First-principles data

compound; space group; system; theory; mean atomic volume [Å3/atom]; measured
MgZn2S2Te; P3m1; -; PET-OMat-S (machine-learned potential); 24; -
orthorhombic copper monotelluride; -; -; r2SCAN+D3(BJ); 22; volume 21.37 Å³/atom (diffraction)
NiNb2Si2; No. 71; -; SCAN; 14; -
Al2GaPdLa; No. 44; -; GGA-PBEsol; 20; -
Sc2Se2Te; Immm; -; LDA; 25; -
ZnPtLa2N; No. 123; -; GGA-PBEsol; 20; -
InZn2PN4; No. 82; -; AM05; 12; -
Al5P4As; No. 44; at 2 GPa; GFN1-xTB (tight binding); 21; -
CdLaMg4; No. 123; -; AM05; 24; -
TaLuS4; No. 15; +1.5% axial strain in the [001] direction; HSE12+SOC; 21; -
Rb4SSe; No. 123; -; r²SCAN; 41; -
rhombohedral LaAlO3; R-3c; +1.6% uniaxial strain along [0001]; r²SCAN; 11; unstrained LaAlO3 (R-3c): volume 10.85 Å³/atom (diffraction)
InAgZr4; No. 10; -; GGA-PBEsol; 21; -
AlTiN2; No. 123; -; LDA; 9; -
Nb2TiB6; No. 166; -; HISS+SOC; 9; -
Ga2Ag2ScZr; No. 12; -; r²SCAN; 18; -
chalcopyrite cadmium germanium arsenide; -; -; HSE06; 25; -
Ta2RhCo; P4/mmm; -; PET-OMat-S (machine-learned potential); 15; -
AgVSi2; No. 123; -; PET-OMAD-S (machine-learned potential); 14; -
Ti2CSi MAX phase; -; ε_biax = +0.5% in the (0001) plane; GGA-PBEsol; 13; -
IrAuS2; No. 166; -; optB88-vdW; 20; -
Al4InSbAs4; No. 160; ε_biax = -0.5% in the (11-20) plane; HSE06; 25; -
CdAlSbTe; R3m; -; GGA-PBEsol; 31; -
TiZrHf2O8; No. 35; -; r²SCAN; 12; -